Computed values

rSCAN gives the (11-20) surface of NaYS2 (R-3m) (3.9 Å film) an ionization energy of 5.91 eV. PBE gives the (010) surface of LuScAlN3 (Imm2) (4.5 Å film) an ionization energy of 3.33 eV. LDA predicts that YAlO3(11-20) (R-3c, #167) (7.9 Å film) has an ionization energy of 6.67 eV. HSE06 gives a sheet of BiSbSeTe2 (R3m) (3 layers) (remark: doubtful) an ionization energy of 5.20 eV. LDA gives rock-salt LiBr(001) (8.1 Å film) an ionization energy of 6.70 eV. PBEsol gives an isolated sheet of HfZrSnSe5S an ionization energy of 5.81 eV. LDA predicts that MgCO3(110) (Pnma, #62) (7.0 Å film) has an ionization energy of 6.51 eV. rSCAN gives the (010) surface of GaAl2AsSb2 (Imm2) (19.1 Å film) an ionization energy of 5.05 eV. optB88-vdW gives SiO2(110) (I-4, #82) (6.3 Å film) an ionization energy of 8.32 eV. In the lab, SiO2 (amorphous) shows an ionisation energy of 9.4 eV. PBE0@PBE gives ZrS2(010) (P2_1/c, #14) (6.3 Å film) an ionization energy of 5.20 eV. In experiments on ZrS2 (P-3m1), the ionisation energy is 6.9 eV (single crystal, (001) face, photoemission threshold). PBE predicts that the (110) surface of zinc-blende SiGe (F-43m) (15.9 Å film, hydrogen-capped) has an ionization energy of 4.47 eV. LDA gives the (110) surface of zinc-blende CuCl (F-43m) (9.4 Å film) an ionization energy of 5.52 eV. r2SCAN gives the (0001) surface of 4H-Ge (P63/mmc) (13.3 Å film, hydrogen-capped) an ionization energy of 4.51 eV. rev-vdW-DF2 gives a sheet of MoO3-II (P21/m) (2 layers) an ionization energy of 8.68 eV. Measurements on MoO3 (Pnma) find an ionisation energy of 9.5 eV. revPBE gives a (010) slab of GaAl2As3 (about 12 Å thick ({110} on the underlying cubic axes)) an ionization energy of 4.98 eV. LDA gives an isolated sheet of SnCdSSe (R3m, #160) (2 layers) (remark: doubtful) an ionization energy of 5.34 eV. r2SCAN gives the (11-20) surface of SnSi2Ge3 (P3m1) (6.1 Å film, hydrogen-capped) an ionization energy of 4.83 eV. HSE06 predicts that an isolated sheet of W2MoTeS2Se3 (remark: doubtful) has an ionization energy of 5.77 eV. PBEsol predicts that α-ZnP2(001) (9.2 Å film) has an ionization energy of 5.06 eV. PBEsol predicts that the (001) surface of PbGeO3 (C2/m) (13.4 Å film) has an ionization energy of 5.46 eV. PBE gives TiGeO4(010) (Cmmm, #65) (9.6 Å film) an ionization energy of 7.42 eV. PBEsol gives the (11-20) surface of ferroelectric LiNbO3 (R3c) (5.1 Å film) an ionization energy of 6.36 eV. HSE06@PBE gives ordered Cd0.5Zn0.5Se0.5Te0.5(11-20) (R3m, #160) (4.4 Å film) an ionization energy of 6.14 eV. optB88-vdW predicts that an isolated sheet of WSTe (R3m, #160) (1 layer) (remark: doubtful) has an ionization energy of 4.29 eV.